First-principles data

Compound; Symmetry; Functional; Remark; Theoretical band-gap energy [eV]; measured
β-Ba2TiO4; -; HSE06; -; 5.8; -
FeTeSe; P2_13, No. 198; r2SCAN; -; 0.0; -
Cu8Sn3MoSe4S8; Cm, No. 8; HSE06; -; 0.7; -
delafossite CuRhO2; R-3m, No. 166; HSE06; -; 2.2; optical gap = 1.9 eV (roughly, at an unstated temperature, by diffuse reflectance, on a powder)
Li2ZnCl4; Fd-3m, No. 227; DD-r2SCANH with spin-orbit coupling; -; 7.6; -
IrAsSe; P2_13, No. 198; DD-r2SCANH with spin-orbit coupling; -; 1.9; -
KAgBiCl5; C2/c, No. 15; DD-r2SCANH with spin-orbit coupling; -; 4.0; -
LaErO3; Pnma, No. 62; r2SCAN; 4f levels left out; 5.0; -
Zn2FeCr3O8; R-3m, No. 166; r2SCAN; -; 1.2; -
Mg18Zn8TiO27; R-3m, No. 166; r2SCANh; -; 0.6; -
MgIn2Te4; I-4; r2SCAN+rVV10; -; 1.7; -
cubic K2Sn2O3; -; DD-RSH-CAM with spin-orbit coupling; -; 2.3; -
Rh16W7SeO48; Fmmm, No. 69; r2SCAN; -; 0.0; -
CuC2N3H2; P-1, No. 2; HSE06; -; 3.6; -
Sn2GeSi; I-42d; HSE06; -; 0.6; -
antipolar orthorhombic HfO2; -; HSE06; -; 6.0; HfO2 (phase not stated): band gap = 5.68 eV (approximate value)
Mg2ZrN2; P-3m1, No. 164; HSE06; -; 0.0; -
Rb2NiO2; I4/mmm; HSE06; -; 4.1; -
AgGaP2Se6; Pbca, No. 61; HSE06; -; 2.5; band gap = 2.6 eV (α, orthorhombic)
Ruddlesden–Popper Sr3Zr2O7; Cmc2_1, No. 36; HSE06; -; 5.3; -
SrGeN2; P2_1/c, No. 14; r2SCAN+rVV10; -; 3.2; -
Lu7Y8CuO16(O2)8; P1, No. 1; HSE06; -; 1.7; -
NiRh2F9; P321, No. 150; r2SCAN; -; 0.0; -
TaSb3O8; Pc, No. 7; HSE06; -; 3.5; -